| compound | space group | case | measured | functional | remark | result |
|---|---|---|---|---|---|---|
| Hf1 Mo3 N4 | P2/m, no. 10 | [001]–[010] shear strain: +2.25% | - | SevenNet-0 (machine-learned potential) | - | total energy per atom referenced to zero strain 1.823 meV per atom; shearing stress 2.489 GPa |
| Mg6 Se5 Te1 | P3m1, no. 156 | - | - | revPBE | - | theoretical bandgap 1.75 eV |
| Mo1 N2 Zr1 | P-6m2, no. 187 | - | - | DFT-r2SCAN | - | electronic density of states near the Fermi level (within about 0.2 eV) 0.365 states/eV per atom; mean Fermi speed 4.524 10⁵ m/s |
| ScCu2InO4 | P312 | - | - | SevenNet-0 (machine-learned potential) | - | C44 13.04 GPa; Poisson's ratio νH in the Hill approximation 0.386; longitudinal sound speed in the polycrystalline material 5.675 km/s; vt (polycrystal) 2.450 km/s; θD^el 344.6 K |
| Mn2 O7 P2 | C2/m, no. 12 | relaxed from C2 | - | DFT (LDA) | not the ground state | total magnetic moment per atom 0.91 μB per atom |
| Hf2 Te6 Ti1 | P-3m1, no. 164 | - | - | r2SCAN+D3(BJ) | - | theoretical bandgap 0.00 eV |
| beta-SrBr2 | Fm-3m | - | - | DFT-PBEsol | - | minimum optical phonon frequency ω_min at the Γ point (imaginary modes negative) 107.3 cm⁻¹; mean high-frequency relative permittivity 3.430; mean long-wavelength refractive index 1.852; birefringence (ne − no) 0.000 |
| Ca2SSe | P-6m2 | - | - | MACE-MPA-0 (machine-learned potential) | without LO-TO splitting | highest phonon wavenumber at q = 0 (without LO–TO splitting) 203 cm⁻¹ |
| Bi1 O4 Ta1 | Cmmm, no. 65 | - | Bi1 O4 Ta1 (Pnna): volume 13.72 Å³/atom (diffraction) | SevenNet-l3i5 (machine-learned potential) | - | atomic volume 14.5 Å^3/atom |
| AgCdVO4 | Pnma | - | - | DFT-r2SCAN | - | maximum local spin moment 0.000 μB |
| C2 Cu1 Fe1 O6 | R-3, no. 148 | - | - | B3LYP | - | maximum local spin moment 3.955 μB |
| ordered W0.5Mo0.5S2 | P-6m2, no. 187 | pressurized to 1.5 GPa | W0.5Mo0.5S2 (alloy, P63/mmc) at ambient pressure: smallest direct gap 1.92 eV (80 K, reflectance) | GFN1-xTB (tight binding) | - | theoretical minimum direct energy gap 1.238 eV |
| PbSrZr2O6 | Amm2 | on the lattice of BaSrZr2O6 | - | HSE06@PBE | - | theoretical minimum direct energy gap 5.066 eV |
| monoclinic HfO2 | P21/c, no. 14 | - | static permittivity 17 (monoclinic) | DFT-PBE | - | static dielectric constant κ 18.7 |
| ordered CdSe0.5Te0.5 | P-4m2, no. 115 | - | - | DFT-PBE | - | B0 40 GPa |
| Ba2 O6 Sn1 Ti1 | Fm-3m, no. 225 | biaxially strained by +2% in the (001) plane, cell otherwise fixed | - | DFT-PBE | - | theoretical minimum direct energy gap 2.370 eV |
| Ga2 In2 N3 Sb1 | P3m1, no. 156 | - | - | DFT (LDA) | doubtful: it includes the strain energy of another functional's geometry | E_f -0.23 eV atom⁻¹ |
| Al2 B1 In1 N4 | P3m1, no. 156 | - | - | DFT-PBE | - | E_f -0.56 eV atom⁻¹ |
| As3 Ga1 In2 | P3m1, no. 156 | - | - | PET-MAD-S 1.6 (machine-learned potential) | - | atomic volume 26.6 Å^3/atom |
| O3 Sr1 Ti1 | Amm2, no. 38 | - | O3 Sr1 Ti1 (perovskite): band gap 3.2 eV (indirect, approximate) | HSEsol | - | theoretical bandgap 3.31 eV |
| ordered Ge0.875Sn0.125 | Pmn21, no. 31 | - | - | GFN1-xTB (tight binding) | - | atomic volume 25.2 Å^3/atom |
| ordered Sn0.375Ge0.625 | P3m1, no. 156 | ε_[11-20] = +1.5%, uniaxial | - | DFT-PBEsol | - | a-axis lattice constant 4.224 angstrom; unit cell dimension c 13.98 angstrom; D_calc 5.472 g/cm³; mean nearest-neighbour (NN) spacing 2.573 angstrom; min. Ge–1NN distance 2.500 angstrom; first-shell Ge bond distance (max.) 2.645 angstrom |
| ordered MoS1.5Se0.5 | P3m1, no. 156 | - | - | PBE0@PBE | - | theoretical minimum direct energy gap 2.482 eV |
| CsCl-type FeCo | - | - | saturation moment per atom 2.4 μB (nearly complete atomic order) | SCAN | - | total magnetic moment per atom 2.38 μB per atom |
| wurtzite ZnSe | - | - | band gap 2.8 eV (wurtzite) | optB88-vdW | - | theoretical bandgap 1.17 eV |
| KTi2VF10 | Fdd2 | - | - | PBE+U | - | a-axis lattice constant 13.49 angstrom; b lattice parameter 16.74 angstrom; unit cell dimension c 7.770 angstrom |
| Ti6IrAu | Pm-3 | +1.5% uniaxial strain along [001] | - | DFT-PBE | - | electronic density of states near the Fermi level (within about 0.2 eV) 1.234 states/eV per atom |
| MgZnO2 | R3m | at 12 GPa | - | DFT-PBE | - | atomic volume 11.3 Å^3/atom |
| Ag2 Br1 Cl2 Li1 | P3m1, no. 156 | under biaxial strain of -1.5% in the (0001) plane | - | DFT-PBE | - | electron effective mass 0.31 m_e |
| Ba1 Sb1 Sr1 | Imm2, no. 44 | - | - | MACE-MPA-0 (machine-learned potential) | - | minimum optical phonon frequency ω_min at the Γ point (imaginary modes negative) 40.69 cm⁻¹ |
| Co5 Fe2 Pd3 | P3m1, no. 156 | - | - | DFT-PBEsol | - | total magnetic moment per atom 1.42 μB per atom |
| ZnAl2O4 spinel | Fd-3m, no. 227 | under biaxial strain of -1.5% in the (001) plane | unstrained ZnAl2O4 (Fd-3m): highest zone-centre phonon 758 cm⁻¹ (single crystal, Raman) | DFT-PBE | without LO-TO splitting | highest phonon wavenumber at q = 0 (without LO–TO splitting) 751 cm⁻¹ |